First-principles data

ordered InP0.875As0.125 (F-43m) was studied in PET-MAD-S 1.6+D3(BJ) (machine-learned potential) (remark: without LO-TO splitting), where its maximum zone-center phonon frequency (no LO-TO splitting) equals 323 cm⁻¹.
ZrSnO4 (I-4m2) (+0.8% biaxial strain in the (001) plane) was studied in DFT-r2SCAN (remark: without LO-TO splitting), where its maximum zone-center phonon frequency (no LO-TO splitting) equals 693 cm⁻¹.
1T-VSe2 (P-3m1) (+2% uniaxial strain along [0001], other dimensions held) was studied in r²SCAN+D3(BJ) (remark: without LO-TO splitting), where its maximum zone-center phonon frequency (no LO-TO splitting) equals 316 cm⁻¹.
lithium barium arsenide (Li4BaAs2) (R-3m) was studied in DFT-PBEsol (remark: without LO-TO splitting), where its maximum zone-center phonon frequency (no LO-TO splitting) equals 406 cm⁻¹.
Within DFT-HSE06, NiAuIn2 intermetallic (P4/mmm) (under 10 GPa) (remark: doubtful: it relaxed to a cell whose proportions differ from the given one's by over 8%; without LO-TO splitting) is found to have a maximum zone-center phonon frequency (no LO-TO splitting) of 188 cm⁻¹.
silver titanium chromium sulfide (Ag2TiCrS4) (P2/m) was studied in MACE-MPA-0 (machine-learned potential) (remark: without LO-TO splitting), where its maximum zone-center phonon frequency (no LO-TO splitting) equals 336 cm⁻¹.
Within DFT-PBEsol, GdIr2Ga2 intermetallic (I4/mmm) (uniaxial strain ε = -2% along [001]) (remark: without LO-TO splitting) is found to have a maximum zone-center phonon frequency (no LO-TO splitting) of 279 cm⁻¹.
Within HSE06+D3(BJ), TaS2 (R-3m) (-0.8% biaxial strain in the (0001) plane) (remark: without LO-TO splitting) is found to have a maximum zone-center phonon frequency (no LO-TO splitting) of 406 cm⁻¹. In experiments on unstrained TaS2 (2H, P63/mmc), the highest zone-centre phonon is 404 cm⁻¹ (single crystal, 300 K, Raman spectroscopy).
Within DFT-PBEsol, rock-salt YN (Fm-3m) (-3% uniaxial strain along [001]) (remark: without LO-TO splitting) is found to have a maximum zone-center phonon frequency (no LO-TO splitting) of 315 cm⁻¹.
MgTi2W (P4/mmm) was studied in DFT-HSE06 (remark: without LO-TO splitting), where its maximum zone-center phonon frequency (no LO-TO splitting) equals 303 cm⁻¹.
barium lanthanum gold arsenide (BaLaAu2As2) (P-3m1) was studied in DFT-PBEsol (remark: without LO-TO splitting), where its maximum zone-center phonon frequency (no LO-TO splitting) equals 175 cm⁻¹.
SnPbGe4S2Te4 (Cm) (+3% biaxial strain in the (001) plane, other dimensions held) was studied in DFT-HSE06 (remark: without LO-TO splitting), where its maximum zone-center phonon frequency (no LO-TO splitting) equals 218 cm⁻¹.
Within DFT-PBEsol, SrClBr (R-3m) (-1% (11-20) biaxial strain) (remark: without LO-TO splitting) is found to have a maximum zone-center phonon frequency (no LO-TO splitting) of 176 cm⁻¹.
Within r²SCAN+D3(BJ), platinum telluride (PtTe) (R-3m) (uniaxial strain ε = -1.2% along [1-100]) (remark: without LO-TO splitting) is found to have a maximum zone-center phonon frequency (no LO-TO splitting) of 180 cm⁻¹. Experiment gives PtTe (R-3m) a highest zone-centre phonon of 185.1 cm⁻¹ (film, Raman).
Within DFT-PBEsol, strontium rhodium silicide (SrRhSi3) (I4mm) (remark: without LO-TO splitting) is found to have a maximum zone-center phonon frequency (no LO-TO splitting) of 350 cm⁻¹.
Within DFT-r2SCAN, silver copper iodide (AgCu2I4) (P-42m) (-2.4% (001) biaxial strain) (remark: without LO-TO splitting) is found to have a maximum zone-center phonon frequency (no LO-TO splitting) of 162 cm⁻¹.
barium gold arsenide (BaAuAs2) (Cmcm) was studied in SevenNet-l3i5 (machine-learned potential) (remark: without LO-TO splitting), where its maximum zone-center phonon frequency (no LO-TO splitting) equals 152 cm⁻¹.
Within WC, scandium aluminum nitride (ScAl2N3) (I-4m2) (remark: without LO-TO splitting) is found to have a maximum zone-center phonon frequency (no LO-TO splitting) of 748 cm⁻¹.
strontium calcium magnesium sulfide (SrCaMgS3) (C2/c) was studied in DFT-HSE06 (remark: without LO-TO splitting), where its maximum zone-center phonon frequency (no LO-TO splitting) equals 297 cm⁻¹.
Within DFT-HSE06, TaCu intermetallic (Cmcm) (remark: without LO-TO splitting) is found to have a maximum zone-center phonon frequency (no LO-TO splitting) of 244 cm⁻¹.
MoCo intermetallic (P4/mmm) (keeping the MoIr lattice) was studied in DFT-HSE06 (remark: without LO-TO splitting), where its maximum zone-center phonon frequency (no LO-TO splitting) equals 220 cm⁻¹.
Within DFT-HSE06, Ag2AuSn2 (P3m1) (at 3 GPa) (remark: doubtful: the cells may differ in a second way, such as a distortion that only some of them made, so their differences needn't come from the stated change; without LO-TO splitting) is found to have a maximum zone-center phonon frequency (no LO-TO splitting) of 160 cm⁻¹.
Within DFT (LDA), MgPtCu2 intermetallic (P4/mmm) (remark: without LO-TO splitting) is found to have a maximum zone-center phonon frequency (no LO-TO splitting) of 339 cm⁻¹.
CuAlSe2 (P42/m) was studied in PET-OMAD-S (machine-learned potential) (remark: without LO-TO splitting), where its maximum zone-center phonon frequency (no LO-TO splitting) equals 419 cm⁻¹.
Within DFT-PBEsol, GaAl2B2N5 (Imm2) (remark: without LO-TO splitting) is found to have a maximum zone-center phonon frequency (no LO-TO splitting) of 1028 cm⁻¹.
Cu4S3O (I-42m) (under 5 GPa) was studied in DFT-r2SCAN (remark: without LO-TO splitting), where its maximum zone-center phonon frequency (no LO-TO splitting) equals 427 cm⁻¹.
Within DFT-PBEsol, ordered Sr0.5Ca0.5Ag2S2 (C2/m) (keeping the BaCaAg4S4 lattice) (remark: without LO-TO splitting) is found to have a maximum zone-center phonon frequency (no LO-TO splitting) of 257 cm⁻¹.
manganese ruthenium antimonide (MnRu2Sb) (Fm-3m) was studied in SevenNet-0 (machine-learned potential) (remark: without LO-TO splitting), where its maximum zone-center phonon frequency (no LO-TO splitting) equals 189 cm⁻¹.
Within GFN1-xTB (tight binding), Ga3AlNAs3 (Cm) (remark: without LO-TO splitting) is found to have a maximum zone-center phonon frequency (no LO-TO splitting) of 441 cm⁻¹.
NbWAl (Cmcm) was studied in DFT-PBEsol (remark: without LO-TO splitting), where its maximum zone-center phonon frequency (no LO-TO splitting) equals 339 cm⁻¹.
Within DFT-r2SCAN, SnC (P42/mnm) (remark: without LO-TO splitting) is found to have a maximum zone-center phonon frequency (no LO-TO splitting) of 694 cm⁻¹.
Within DFT-r2SCAN, CuPS3 (P4_2/mnm) (under 4 GPa) (remark: without LO-TO splitting) is found to have a maximum zone-center phonon frequency (no LO-TO splitting) of 586 cm⁻¹.